HSE gives Al1 Br6 K1 (P1) a calculated electronic band gap of 3.34 eV. r²SCAN gives Mg1 Ni4 Si2 (I4/mcm) an interband ε_2 at 0.5 eV of 63, an interband ε_2 at 0.75 eV of 36, an interband ε_2 at 1 eV of 27, an interband ε_2 at 1.25 eV of 21, an interband ε_2 at 1.5 eV of 22 and an interband ε_2 at 2 eV of 13. r²SCAN gives L10 NiPt an unscreened free-electron (Drude) plasma energy of 7.28 eV, a smallest principal value of unscreened ħω_p of 6.91 eV, a localised surface plasmon Q factor (−ε_1/ε_2) for 633 nm light of 0.74, an α_s (opaque sample) of 27 %, a VLT (10 nm film) of 19 % and an energy width ΔE of the hyperbolic window of 0.00 eV. r2SCAN+rVV10 gives PdC10N2H8Cl4 (P-1) a hole effective mass at 3° from the a axis of 1.6 m_0 and a hole effective mass at 11° from the b axis of 15 m_0. When Ca1 In2 O4 (Pnma) is measured, the band gap is 3.88 eV (orthorhombic, powder, diffuse reflectance). r²SCAN gives Ca1 In2 O4 (Pnma) a calculated smallest direct gap of 2.65 eV. r²SCAN gives N1 Sc1 Sn1 Ti2 (P4/mmm) a spectral reflectance R(λ) at 450 nm of 41 %, a spectral reflectance R(λ) at 550 nm of 47 %, a spectral reflectance R(λ) at 633 nm of 52 % and a spectral reflectance R(λ) at 650 nm of 51 %. r²SCAN predicts that Ag1 Hf1 Pd1 (P4/nmm) has a perceptual lightness L* of 72, a CIELAB a* of -2, a colour coordinate b* of -1 and a CIELAB chroma of 2. r2SCAN+U gives Ce2 Cl6 K1 (C2/c) an average Bader charge of K of 0.89 e, an average Bader charge of Ce of 1.88 e and an average Bader charge of Cl of -0.78 e. r2SCAN+rVV10 predicts that Cs1 K6 O2 (P-31m) has a net magnetic moment μ of 0.06 μ_B/atom. r²SCAN predicts that SrPd3P2 (C2/m) has a Sr 4d contribution to N(E_F) in states per eV per Sr atom of 0.30, a Pd 4d contribution to N(E_F) in states per eV per Pd atom of 0.35 and a P 3p contribution to N(E_F) in states per eV per P atom of 0.48. r²SCAN predicts that As1 Pt2 Y5 (I4/mcm) (remark: metallic, and in good metals electrons carry most of the heat) has a bulk modulus divided by modulus of rigidity of 3.36, a longitudinal sound velocity v_L of 3.71 km/s, a shear wave velocity of 1.71 km/s, a mean sound velocity v_m of 1.93 km/s, a θ_D of 198 K and a theoretical minimum κ_L of 0.47 W/m·K. r2SCAN+rVV10 predicts that Li1 Mn1 Se4 U1 (Imma) has a product of resistivity and electron mean free path along the least favourable axis of 136 ×10⁻¹⁶ Ω m² and a current spin polarisation P of 100 %. r²SCAN gives As2 C1 V4 (Pbam) a shear modulus μ of 107 GPa, a Young modulus of 260 GPa, a Poisson's ratio of 0.22, a ρ of 6.65 g/cm³, an inverse volume compressibility of 150 GPa and an A^U of 0.33. r²SCAN gives Gd2 N3 Y1 (P-3m1) a V/N of 15.2 Å3/atom. r2SCAN+U+rVV10 gives Cr1 I4 K2 (I4/mmm) a magnitude of m_s(Cr) with SOC of 3.82 Bohr magnetons and a total spin moment (SOC included) of 4.01 μB per formula unit. r2SCAN+rVV10 predicts that Ba1 Ni1 Sb1 (P213) has a Ba 5d contribution to N(E_F) in states per eV per Ba atom of 0.29, a Ni 3d contribution to N(E_F) in states per eV per Ni atom of 0.57, a Sb 5s contribution to N(E_F) in states per eV per Sb atom of 0.017 and a Sb 5p contribution to N(E_F) in states per eV per Sb atom of 0.43. r2SCAN+rVV10 shifted to the HSE06 gap gives Ga4 In1 Te7 (Pmn21) a refractive index for 589 nm light polarised parallel to the a-axis of 3.27, a real part of the refractive index for E ∥ b at 589 nm of 3.15 and an index of refraction for c-polarized light (589 nm) of 3.32. r²SCAN predicts that Ag1 Cu1 In10 S16 (P-4m2) has a formation energy of -0.73 eV/atom. r²SCAN predicts that Sr2PdAg3In4 (P-4m2) has a ħω_p of 5.14 eV, a Fermi velocity v_F (rms) of 7.05 ×10⁵ m/s, a resistivity–mean free path product (ρλ) of 14.2 ×10⁻¹⁶ Ω m², a lowest plasma frequency ω_p of 3.65 eV, a largest intraband plasma frequency of 5.74 eV and a resistivity × MFP along the best axis of 11.4 ×10⁻¹⁶ Ω m². r²SCAN predicts that Al1 O1 Sc1 Y2 (P4/mmm) has an average Bader charge of Y of 1.33 e, an average Bader charge of Sc of 1.21 e, an average Bader charge of Al of -2.26 e and an average Bader charge of O of -1.60 e. r²SCAN gives Au1 Ge4 La2 Pt1 (Amm2) a ħω_p of 3.36 eV, a Fermi velocity v_F (rms) of 5.17 ×10⁵ m/s, a resistivity–mean free path product (ρλ) of 24.9 ×10⁻¹⁶ Ω m², a lowest plasma frequency ω_p of 2.50 eV, a largest intraband plasma frequency of 4.09 eV and a resistivity × MFP along the best axis of 19.0 ×10⁻¹⁶ Ω m². r²SCAN gives Ag1 Cd2 Ga1 O4 (I-42m) a perceptual lightness L* of 44, a CIELAB a* of 0.00, a colour coordinate b* of 2 and a CIELAB chroma of 2. r²SCAN predicts that Al1 Ni6 Sc12 (Im-3) has a ħω_p of 1.68 eV, a Fermi velocity v_F (rms) of 1.54 ×10⁵ m/s, a resistivity–mean free path product (ρλ) of 30.1 ×10⁻¹⁶ Ω m² and a current spin polarisation P of -3 %. Experimentally, KCeSe4 (P4/nbm) has a band gap of 1.59 eV. HSE gives KCeSe4 (P4/nbm) a calculated electronic band gap of 1.56 eV. r²SCAN predicts that Cs2 O4 Te1 (Pnma) has an energy separation between the two highest valence bands of 0.00 eV. r2SCAN+rVV10 predicts that Mo1 Se4 W1 (P-6m2) has a calculated volume deformation potential of the minimum direct band gap of -0.53 eV and an inverse volume compressibility of 37.2 GPa. r²SCAN gives Ge1 Ir2 Sr2 (C2/c) a V/N of 22.9 Å3/atom. r²SCAN predicts that F8 Nb1 Tl3 (P63mc) has a Bader volume averaged over Tl sites of 27.8 Å^3, a Bader volume averaged over Nb sites of 8.5 Å^3 and a Bader volume averaged over F sites of 14.4 Å^3. r2SCAN+rVV10 shifted to the HSE06 gap predicts that C23H14O (P-1) has a n(0) of 2.07, a high-frequency dielectric constant of 4.27, an optical constant n at 589 nm of 2.34, a birefringence in the long-wavelength limit of 0.740, a double refraction for 589 nm light of 1.221 and a threshold energy for direct absorption of 1 per micrometer of 2.52 eV. r²SCAN gives Zr5Sn3P (P63/mcm) a number of 3p electrons per phosphorus atom in filled states of 3.6 and a phosphorus 3p band centre (filled states only, Fermi level at zero) of -4.07 eV. r²SCAN predicts that Cr2 Ge2 La2 N1 (C2/m) has a Cr–N nearest-neighbor distance of 1.98 angstrom, a Cr–Ge nearest-neighbor distance of 2.56 angstrom and a La–N nearest-neighbor distance of 2.66 angstrom. r2SCAN+rVV10 predicts that RbRhUSe3 (Cmcm) has a Fermi-level density of states g(E_F) in the presence of SOC of 0.39 per eV per atom.